DFT results

Q: What does PBEsol give for SrPt2Al (#166)?
A: The elastic constant C13 is 45.41 GPa, the elastic constant C33 is 92.75 GPa, the elastic constant C44 is 25.31 GPa, the Drude plasma energy (mean over directions) is 5.000 eV, the Drude plasma energy (in the basal plane) is 5.755 eV and the Drude plasma energy (along c) is 2.962 eV.

Task: estimate the HSE06 result for SrPtZnSi2 (F222).
Answer: volume 18.4 Å³ per atom

Q: What does r2SCAN give for molybdenum (-0.8% biaxial strain in the (110) plane)?
A: The phonon-limited resistivity at 300 K is 5.2 μΩ cm.
In the lab, unstrained Mo (bcc, Im-3m) shows a resistivity of 5.2 μΩ cm (273 K).

Q: What does BEEF-vdW give for CdZnSn2O6 (#146)?
A: The volume is 12.9 Å³ per atom.

Q: What does revM06 give for calcium scandate (#227)?
A: The computed band gap is 7.66 eV.

Q: What does LDA give for ordered Ge1.5Si1.5C (#160)?
A: The volume is 15.2 Å³ per atom.

Q: What does optB88-vdW give for ScAu5 (#123)?
A: The volume is 18.5 Å³ per atom.

Task: estimate the r2SCAN result for 2H-BaNiO3 (P63/mmc) (-1.5% biaxial strain in the (10-10) plane).
Answer: computed band gap 1.66 eV

Task: estimate the HSE06 result for Pb2CuO4 (#139).
Answer: density of states within about 0.2 eV of the Fermi level 0.241 states/eV per atom

Q: What does HSE06+BSE give for BaFI (#187)?
A: The refractive index at 589 nm with excitons is 2.092.

Q: What does SevenNet-0 (machine-learned potential) give for NaSc2BiO6 (#146) (at 8 GPa) (remark: without LO-TO splitting)?
A: The highest zone-center phonon is 647 cm⁻¹.

Task: estimate the rVV10 result for BaO4 (#10) (on the lattice of CaO4) (remark: without LO-TO splitting).
Answer: highest zone-center phonon 1325 cm⁻¹

Task: estimate the HSE06 result for In3AlSb2As2 (#160) (+2.4% biaxial strain in the (0001) plane).
Answer: volume 31.3 Å³ per atom

Task: estimate the LDA result for Nb5WSn2 (#115) (remark: doubtful: it includes the strain energy of another functional's geometry).
Answer: formation energy -0.15 eV per atom

Task: estimate the PBEsol result for ScPtPd2 (#123) (at 5 GPa).
Answer: lowest optical phonon at the zone centre (negative if imaginary) 137.5 cm⁻¹

Task: estimate the evGW0@r²SCAN result for ScAgO2 (P63/mmc) (at 8 GPa).
Answer: computed smallest direct gap 4.284 eV

Task: estimate the r2SCAN result for LaSeO3H (#11).
Answer: formation energy -1.65 eV per atom

Task: estimate the SevenNet-0 (machine-learned potential) result for ordered Sr0.75Ca0.25Br2 (#139).
Answer: elastic constant C44 4.83 GPa, Poisson's ratio (Hill average) 0.360, longitudinal speed of sound in a polycrystal 3.283 km/s, transverse speed of sound in a polycrystal 1.537 km/s and elastic Debye temperature 159.5 K

Task: estimate the r2SCAN result for C49-titanium disilicide (-2% biaxial strain in the (100) plane).
Answer: longest distance from Ti to its first shell of neighbours 2.793 Å and strain normal to the (100) plane 1.206 %

Task: estimate the PBEsol result for cubic perovskite BaMoO3 (Pm-3m).
Answer: volume 12.9 Å³ per atom

Q: What does r2SCAN give for Be4CdTe5 (#119) (-0.8% uniaxial strain along [001])?
A: The volume is 24.8 Å³ per atom.

Task: estimate the vdW-DF-cx result for In4NSbAs2 (#6).
Answer: volume 26.6 Å³ per atom

Q: What does RPA@r²SCAN give for CaGeF6 (#166)?
A: The energy relative to the R-3 structure is 66.08 meV/atom.

Task: estimate the r2SCAN result for Ra4TeSeF4 (#65) (remark: doubtful).
Answer: electron effective mass 0.26 electron masses

Task: estimate the HSE06 result for Na2Mg2SbAs (#99) (1 + 1 superlattice).
Answer: formation energy -0.66 eV per atom

Q: What does PBEsol give for Mo2P3 (#187) (+2.25% biaxial strain in the (0001) plane)?
A: The volume is 15.7 Å³ per atom.

Q: What does r²SCAN+SOC give for Ta3Ir6Cu2Au (#71) (remark: doubtful: it includes the strain energy of another functional's geometry)?
A: The formation energy is -0.45 eV per atom.

Q: What does r²SCAN+D3(BJ) give for I8BrCl3 (#1) (-1.5% biaxial strain in the (100) plane)?
A: The lowest optical phonon at the zone centre (negative if imaginary) is 14.20 cm⁻¹.

Q: What does SevenNet-0 (machine-learned potential) give for Al3PAsSb (#8) (remark: without LO-TO splitting)?
A: The highest zone-center phonon is 401 cm⁻¹.

Q: What does PBEsol give for RuAl2 (I4/mmm) (-2.25% uniaxial strain along [110], other dimensions held) (remark: without LO-TO splitting)?
A: The highest zone-center phonon is 458 cm⁻¹.

Q: What does r2SCAN give for strontium yttrium oxide (#227)?
A: The lowest optical phonon at the zone centre (negative if imaginary) is 104.8 cm⁻¹, the mean lattice thermal conductivity at 300 K is 12.90 W/(m K) and the mean lattice thermal conductivity at 300 K with a single isotope of each element is 12.92 W/(m K).
In the lab, SrY2O4 (Pnma) shows a thermal conductivity of 7.6 W/(m K) (polycrystal, 99% dense, 300 K, laser flash with DSC heat capacity).

Q: What does r2SCAN give for MgZn3Zr4Rh4 (#107) (-2.4% uniaxial strain along [001])?
A: The mean transverse strain is 0.805 %.